Simulation summary

compound & space group & method & result & measured \\
\hline
hexagonal Mn$_{3}$Ge & - & r2SCAN+D4 & atomic volume 13 Å^3/atom & - \\
MnP-type nickel monosilicide & Pnma & DFT-HSE06 & atomic volume 12 Å^3/atom & volume 12.09 Å³/atom (diffraction) \\
AsSeI & P2$_{1}$/c & r2SCAN0 & computed band gap 3.3 eV & - \\
Cd$_{4}$As$_{2}$Br$_{3}$ & Pa$\bar{3}$ & rev-vdW-DF2 & E$_{form}$ -0.5 eV/atom & - \\
zircon-type ytterbium vanadate & - & r2SCAN+D4 & a-axis length 7.023 angstrom; cell parameter along the c axis 6.226 angstrom & a = 7.043, c = 6.247 Å \\
blue vitriol (CuSO$_{4}$·5H$_{2}$O) & - & r2SCAN0 & a-axis length 5.942 angstrom; b lattice parameter 6.042 angstrom; cell parameter along the c axis 10.635 angstrom; α 77.19 degrees; crystallographic angle β 82.38 degrees; angle between the a and b axes 72.44 degrees & a = 5.968, b = 6.096, c = 10.637 Å (single crystal, 100 K, single-crystal X-ray diffraction, on the paper's own axes) \\
NaCl-type ytterbium(III) phosphide & - & revPBE & E$_{form}$ -1.1 eV/atom & - \\
tetragonal Na3SbS4 & P-421c & B3LYP & a-axis length 7.524 angstrom; cell parameter along the c axis 7.675 angstrom & a = 7.165, c = 7.29 Å (diffraction) \\